Calculations on C replacing N (next to 3 Al and 3 Sc) in AlInN3Sc in No. 156 (1 of 12 replaced) with DFT (LDA) yield an a-axis lattice constant of 3.110 Å, a unit-cell parameter c of 7.543 Å, an average of the 6 shortest interatomic distances from the doping site of 2.167 Å and a lattice volume change on a per-atom basis of 1.065 %.
With DFT-PBEsol, we obtain for the (111) surface of L12 AuCu3 in Pm-3m (8.6 Å film) a work function φ of 5.03 eV.
With DFT (r2SCAN), we obtain for a neutral Zr-on-Pt antisite defect in PtSi2Zr in No. 51 (32-atom supercell, referenced to the pure elements) (remark: doubtful: it includes the strain energy of another functional's geometry) a defect formation energy of 1.35 eV.
Calculations on AsGa2N in No. 156 with DFT (r2SCAN) yield an a-axis lattice constant of 3.588 Å and a unit-cell parameter c of 6.006 Å.
Calculations on the AgMgTiTl (1 1 0) surface in No. 216 (d_slab = 7.2 Å) with DFT (r2SCAN) yield a γ_surf of 0.92 J/m².
With r²SCAN+D3(BJ), we obtain for N3Ti2Zr in No. 139 a density of states within about 0.4 eV of the Fermi energy of 0.390 states/eV per atom.
Calculations on a slab model of the (110) surface of HgPd (thickness of about 11 Å, with substitution of the outermost Hg by Fe) with DFT-PBE yield a magnetic moment of 0.73 μB per atom.
Calculations on the SiSn (11-20) surface in No. 166 (film thickness: 4.2 Å, termination: H) with PW91 yield a CBM depth below vacuum of 3.19 eV.
With DFT-PBE, we obtain for the GeSi5 (11-20) surface in No. 156 (film thickness: 3.9 Å, termination: H) a CBM depth below vacuum of 2.98 eV.
Calculations on AlTaO4 in Cmmm with DFT (r2SCAN) yield a cell volume per atom of 10.3 A^3/atom. Measurements on AlTaO4 (C2/m) find a volume of 11.73 Å³/atom (diffraction).
Calculations on La3TeS2 in I4/mmm with PET-OMAD-S (machine-learned potential) yield a Voigt–Reuss–Hill shear modulus of 16.10 GPa, a Young's modulus (Voigt–Reuss–Hill average) of 44.23 GPa, an elastic constant C11 of 82.83 GPa, an elastic constant C12 of 81.93 GPa, an elastic constant C13 of 7.68 GPa and an elastic constant C33 of 166.8 GPa.
With DFT-PBE, we obtain for Cd3MnO6Zn2 in No. 8 a ρ_calc of 5.812 g/cc, a mean nearest-neighbour distance of 2.061 Å, an a-axis lattice constant of 12.74 Å, a cell parameter along the b axis of 3.455 Å, a unit-cell parameter c of 8.296 Å and a β (conventional cell) of 104.4 degrees.
Calculations on the (010) surface of PdAuSn8 in C222 (11.8 Å film) with DFT-PBE yield a γ_surf of 0.32 J/m².
Calculations on B2CoFeNi2 in No. 42 with PET-OMat-S (machine-learned potential) yield a cell volume per atom of 8.7 A^3/atom.
Calculations on a neutral interstitial Cu atom in GeN2OSi in No. 8 (30-atom supercell, referenced to the pure elements) with RPBE (remark: doubtful: it includes the strain energy of another functional's geometry) yield a defect formation energy of 2.74 eV.
With DFT (r2SCAN), we obtain for Sb replacing Ge in Ge2N4Si in No. 122 (1 of 8 replaced) an energy of substitution of 3.57 eV.
Calculations on a neutral In vacancy defect in delafossite copper indium oxide in No. 166 (supercell of 28 atoms) with DFT-PBEsol yield a cell spin magnetic moment of 3.001 Bohr magnetons and a largest on-site spin moment of 0.260 Bohr magnetons.
With DFT (r2SCAN), we obtain for P replacing O in stishovite (silica) in No. 136 ((001)-oriented, in-plane biaxial strain of +1%, 1 of 16 sites doped) a cell spin magnetic moment of 1 Bohr magnetons and a largest on-site spin moment of 0.310 Bohr magnetons.
Calculations on the (001) surface of Ti3CN2 in Immm (13.6 Å film) with PET-MAD-S 1.6 (machine-learned potential) yield a γ_surf of 3.01 J/m².
With DFT-PBE, we obtain for Cu5Al in P2/m a density of states within about 0.2 eV of the Fermi energy of 0.323 states/eV per atom.
Calculations on the Ru3Ta (1 1 1) surface in No. 221 (d_slab = 8.9 Å) with WC yield a work function φ of 4.82 eV.
Calculations on the (11-20) surface of In2PAs in P3m1 (4.2 Å film) with BLYP yield an ionization potential (IP) of 5.14 eV.
Calculations on the (11-20) surface of GeSi2 in P3m1 (5.8 Å film, hydrogen-capped) with r²SCAN+rVV10 yield an ionization potential (IP) of 4.88 eV.
With DFT-PBE, we obtain for the Mg2O3Zn (0 1 0) surface in No. 71 (d_slab = 8.6 Å) a mean nearest-neighbour distance of 2.119 Å, a slab thickness between the outermost nuclei of 6.509 Å and a shortest nearest-neighbor distance of 2.089 Å.
Calculations on a nanosheet of PtS2Se2Sn with DFT-PBEsol yield a harmonic mean of the directional hole effective masses of 0.369 m0.
With r²SCAN+rVV10, we obtain for W substituting for Cr in C15 NbCr2 in Fd-3m (1 in 16) (remark: doubtful: it includes the strain energy of another functional's geometry) an energy of substitution of 0.08 eV.
With DFT-PBEsol, we obtain for GeMoSi3W in No. 38 a density of states within about 0.2 eV of the Fermi energy of 0.101 states/eV per atom.
With DFT-PBEsol, we obtain for the ferroelectric sodium nitrite (0 1 0) surface (d_slab = 5.4 Å) a γ_surf of 0.32 J/m².
With DFT-PBE, we obtain for the AlAs2Ga2Sb (1 0 0) surface in No. 44 (d_slab = 4.2 Å) a CBM depth below vacuum of 3.95 eV.
Calculations on Cu3Au-type Cu3Pt with EAM (force field) yield a Debye temperature derived from elastic moduli of 287.2 K.
Calculations on Sb replacing Mg (9-fold site) in As2Li2Mg3Se in No. 123 (16.7% Sb substitution) with DFT-PBEsol (remark: doubtful) yield a density of states within about 0.4 eV of the Fermi energy of 0.140 states/eV per atom.
With vdW-DF-cx, we obtain for a neutral C vacancy (next to 4 Si) in HfSi4C5 in I-4 (40-atom cell) a calculated widest band gap in the vicinity of the Fermi level of 0.929 eV and a calculated occupied-unoccupied gap of 0.000 eV.